La3ScO (space group Pm-3m)
functional: DFT-r2SCAN
a: 5.129 Å
calculated density: 5.880 g/cc
average nearest-neighbor distance: 2.777 Å
average distance between O and its 6 nearest neighbours: 2.564 Å

Cd3ZnS2Te2 (space group #156), under 3 GPa
functional: DFT-HSE06
a: 4.242 Å
cell parameter along the c axis: 13.95 Å
calculated density: 5.516 g/cc
average nearest-neighbor distance: 2.509 Å
shortest Te nearest-neighbour distance: 2.613 Å
longest Te–X distance (X = first-shell neighbor): 2.790 Å

Ga7AlN5As3 (space group #156), -1.5% (0001) biaxial strain
functional: DFT-PBEsol
a: 6.857 Å
cell parameter along the c axis: 5.760 Å
calculated density: 5.734 g/cc
average nearest-neighbor distance: 2.032 Å
shortest Al nearest-neighbour distance: 2.018 Å
longest Al–X distance (X = first-shell neighbor): 2.034 Å

NbS2H (space group R3m)
functional: r2SCAN+D3(BJ)
a: 3.322 Å
cell parameter along the c axis: 18.73 Å
calculated density: 4.399 g/cc
average nearest-neighbor distance: 2.216 Å

HgGa4P4Se (space group #160), -0.75% (0001) biaxial strain
functional: DFT-HSE06
a: 3.886 Å
cell parameter along the c axis: 49.46 Å
calculated density: 5.255 g/cc
average nearest-neighbor distance: 2.383 Å
shortest Hg nearest-neighbour distance: 2.438 Å
longest Hg–X distance (X = first-shell neighbor): 2.660 Å

alpha-ThSi2-type LaGe2 (space group #141), [001] axis strained uniaxially by +1%
functional: DFT-r2SCAN
a: 4.288 Å
cell parameter along the c axis: 15.79 Å
calculated density: 6.503 g/cc
average nearest-neighbor distance: 2.794 Å
shortest Ge nearest-neighbour distance: 2.543 Å
longest Ge–X distance (X = first-shell neighbor): 2.578 Å
observed: unstrained LaGe2 (α-ThSi2 type, I41/amd): a = 4.321, c = 14.209 Å, density 7.059 g/cm³ (pycnometric)

Al2O3 (space group Pnnm)
functional: DFT-r2SCAN
a: 4.615 Å
lattice parameter b: 9.609 Å
cell parameter along the c axis: 2.994 Å
calculated density: 2.550 g/cc
average nearest-neighbor distance: 1.722 Å
observed: Al2O3 (phase not stated): density 3.97 g/cm³ (fibre)

SrCu2Si2 (space group #69)
functional: DFT-PBEsol
a: 5.854 Å
lattice parameter b: 5.857 Å
cell parameter along the c axis: 9.848 Å
calculated density: 5.328 g/cc
average nearest-neighbor distance: 2.565 Å
average distance between Sr and its 16 nearest neighbours: 3.195 Å

ordered AlAs0.5Sb0.5 (space group #156), under 0.5 GPa
functional: DFT-r2SCAN
a: 4.168 Å
cell parameter along the c axis: 6.887 Å
calculated density: 4.016 g/cc
average nearest-neighbor distance: 2.516 Å
shortest Al nearest-neighbour distance: 2.467 Å
longest Al–X distance (X = first-shell neighbor): 2.667 Å

monoclinic WO3 (space group #14)
functional: DFT-r2SCAN
a: 7.630 Å
lattice parameter b: 7.398 Å
cell parameter along the c axis: 10.70 Å
calculated density: 7.149 g/cc
average nearest-neighbor distance: 1.789 Å
β (conventional cell): 134.5 deg
observed: a = 7.297, b = 7.528, c = 7.68 Å (monoclinic, powder, P21/n setting, XRD Rietveld refinement, on the paper's own axes), density 7.16 g/cm³ (crystalline, approximate)

NbPtPd4 (space group #10)
functional: DFT-r2SCAN
a: 3.938 Å
lattice parameter b: 3.976 Å
cell parameter along the c axis: 6.180 Å
calculated density: 12.92 g/cc
average nearest-neighbor distance: 2.738 Å
average distance between Nb and its 12 nearest neighbours: 2.765 Å

ordered SnS1.5Te0.5 (space group #31)
functional: rVV10
a: 3.777 Å
lattice parameter b: 6.725 Å
cell parameter along the c axis: 12.57 Å
calculated density: 4.796 g/cc
average nearest-neighbor distance: 2.687 Å

Ni5Li (space group P4/mmm)
functional: DFT-r2SCAN
a: 2.452 Å
cell parameter along the c axis: 10.90 Å
calculated density: 7.612 g/cc
average nearest-neighbor distance: 2.435 Å

HfO2 (space group P42/nmc), at 7.5 GPa
functional: DFT-r2SCAN
a: 3.530 Å
cell parameter along the c axis: 5.088 Å
calculated density: 11.03 g/cc
average nearest-neighbor distance: 2.049 Å
shortest Hf nearest-neighbour distance: 2.049 Å
longest Hf–X distance (X = first-shell neighbor): 2.049 Å
observed: HfO2 (phase not stated) at ambient pressure: density 10.108 g/cm³ (X-ray diffraction)

Mg2LaAs2 (space group #164)
functional: DFT-PBEsol
a: 4.357 Å
cell parameter along the c axis: 7.165 Å
calculated density: 4.755 g/cc
average nearest-neighbor distance: 2.730 Å

SrPtGe3 (space group Fmm2)
functional: DFT-r2SCAN
remark: doubtful: the k-mesh, or the interpolation on it, may be too coarse
a: 6.365 Å
lattice parameter b: 6.412 Å

Au3Ag2In (space group #187)
functional: DFT-PBEsol
a: 2.962 Å
cell parameter along the c axis: 13.99 Å
calculated density: 14.39 g/cc
average nearest-neighbor distance: 2.872 Å

K4Na2PSb (space group #187)
functional: DFT-HSE06
a: 5.435 Å
cell parameter along the c axis: 10.68 Å
calculated density: 2.158 g/cc
average nearest-neighbor distance: 3.274 Å

SrYAu2Ga2 (space group #164)
functional: DFT-PBEsol
a: 4.560 Å
cell parameter along the c axis: 7.407 Å
calculated density: 8.838 g/cc
average nearest-neighbor distance: 2.831 Å

BeZn4S3Te2 (space group #160)
functional: DFT-HSE06
a: 3.971 Å
cell parameter along the c axis: 48.95 Å
calculated density: 4.635 g/cc
average nearest-neighbor distance: 2.394 Å
shortest Zn nearest-neighbour distance: 2.324 Å
longest Zn–X distance (X = first-shell neighbor): 2.609 Å

GaAlBAs3 (space group #156), +3% (0001) biaxial strain
functional: DFT-r2SCAN
a: 3.922 Å
cell parameter along the c axis: 9.355 Å
calculated density: 4.427 g/cc
average nearest-neighbor distance: 2.298 Å
shortest As nearest-neighbour distance: 2.078 Å
longest As–X distance (X = first-shell neighbor): 2.445 Å

BiAlO3 (space group #99), under 5 GPa
functional: DFT-HSE06
a: 3.692 Å
cell parameter along the c axis: 3.931 Å
calculated density: 8.800 g/cc
average nearest-neighbor distance: 1.940 Å
shortest Al nearest-neighbour distance: 1.818 Å
longest Al–X distance (X = first-shell neighbor): 1.863 Å
observed: BiAlO3 (perovskite, R3c) at ambient pressure: density 8.201 g/cm³ (from unit-cell volume)

CaCdH2O2F2 (space group #6)
functional: DFT-r2SCAN
a: 4.869 Å
lattice parameter b: 3.500 Å
cell parameter along the c axis: 5.545 Å
calculated density: 3.945 g/cc
average nearest-neighbor distance: 1.505 Å
β (conventional cell): 90.33 deg

Ag8Al (space group I4/mmm)
functional: DFT-r2SCAN
a: 8.640 Å
cell parameter along the c axis: 4.103 Å
calculated density: 9.651 g/cc
average nearest-neighbor distance: 2.845 Å

MoBr6 (space group #148)
functional: r2SCAN+rVV10
a: 6.327 Å
cell parameter along the c axis: 17.29 Å
calculated density: 4.782 g/cc
average nearest-neighbor distance: 2.464 Å
shortest Mo nearest-neighbour distance: 2.464 Å
longest Mo–X distance (X = first-shell neighbor): 2.464 Å

In3Al4P7 (space group R3m)
functional: DFT-PBEsol
a: 3.989 Å
cell parameter along the c axis: 68.46 Å
calculated density: 3.534 g/cc
average nearest-neighbor distance: 2.399 Å
shortest In nearest-neighbour distance: 2.493 Å
longest In–X distance (X = first-shell neighbor): 2.545 Å

Hf2CN4 (space group #164)
functional: DFT-r2SCAN
a: 3.504 Å
cell parameter along the c axis: 8.025 Å
calculated density: 8.271 g/cc
average nearest-neighbor distance: 1.713 Å

In3Ga5Se5S3 (space group #156)
functional: r2SCAN+D3(BJ)
a: 3.791 Å
cell parameter along the c axis: 32.36 Å
calculated density: 4.881 g/cc
average nearest-neighbor distance: 2.476 Å
shortest Se nearest-neighbour distance: 2.466 Å
longest Se–X distance (X = first-shell neighbor): 2.592 Å

LaFBrI (space group #160)
functional: HSE06+D3
a: 4.247 Å
cell parameter along the c axis: 22.89 Å
calculated density: 5.081 g/cc
average nearest-neighbor distance: 2.835 Å

ordered Ga0.125Al0.875N (space group #65), -2% (001) biaxial strain
functional: DFT-r2SCAN
a: 5.627 Å
lattice parameter b: 15.92 Å
cell parameter along the c axis: 2.888 Å
calculated density: 4.758 g/cc
average nearest-neighbor distance: 1.977 Å
shortest Al nearest-neighbour distance: 1.961 Å

ScInAl2N4 (space group #12), under 2 GPa
functional: DFT-r2SCAN
a: 10.19 Å
lattice parameter b: 3.054 Å
cell parameter along the c axis: 5.245 Å
calculated density: 5.571 g/cc
average nearest-neighbor distance: 2.104 Å
shortest N nearest-neighbour distance: 2.057 Å

NiIn2 (space group #225)
functional: DFT-r2SCAN
a: 6.165 Å
calculated density: 8.173 g/cc
average nearest-neighbor distance: 2.670 Å
average distance between Ni and its 8 nearest neighbours: 2.670 Å